revTPSS gives AlFeSc2O6 in P4/mmm (under 12 GPa) a density of states within about 0.2 eV of the Fermi level of 0.272 states/eV per atom, a spin polarisation near the Fermi level of -86.63 % and a largest spin moment on one atom of 0.968 μB. PET-OMAD-S (machine-learned potential) predicts that rock-salt CdTe in Fm-3m (remark: without LO-TO splitting) has a highest zone-center phonon frequency of 84 cm⁻¹. In experiments on CdTe (F-43m), the highest zone-centre phonon is 141 cm⁻¹ (Raman scattering). rev-vdW-DF2 gives In in P63/mmc a density of states within about 0.2 eV of the Fermi level of 0.412 states/eV per atom. PET-MAD-S 1.6 (machine-learned potential) predicts that Ti2SnMoS8 in C2/m has a volume of 20.7 Å³ per atom. PBE predicts that L10 ZnPt has a volume of 14.6 Å³ per atom. When it is measured, the volume is 14.40 Å³/atom (diffraction). PBEsol predicts that CrMoSb4 in P2/m has a volume of 22.5 Å³ per atom. PW91 gives tetragonal ZrOS (+3% uniaxial strain parallel to [110]) a mean electron effective mass of 0.43 electron masses. PBEsol predicts that TaSiCSn in Pmm2 (-1.5% strain along [001], no Poisson relaxation) (remark: doubtful) has a mean Fermi velocity of 3.041 10⁵ m/s. PBEsol predicts that chalcopyrite GaCuSe2 (+1% uniaxial strain parallel to [110]) has an energy relative to the unstrained cell of 0.531 meV/atom and a uniaxial stress, positive in tension of 0.832 GPa. PBEsol predicts that Co in Im-3m (remark: doubtful: the cell is unstable against strain in DFT) has an elastic constant C11 of 209.3 GPa, an elastic constant C12 of 250.1 GPa and an elastic constant C44 of 156.5 GPa. HSE03 predicts that Cd2Re2O7 in Fd-3m has a net magnetic moment of 0.36 μB per atom. LDA gives L12 TaIr3 in Pm-3m a volume of 14.3 Å³ per atom. Measurements on it find a volume of 14.70 Å³/atom (diffraction).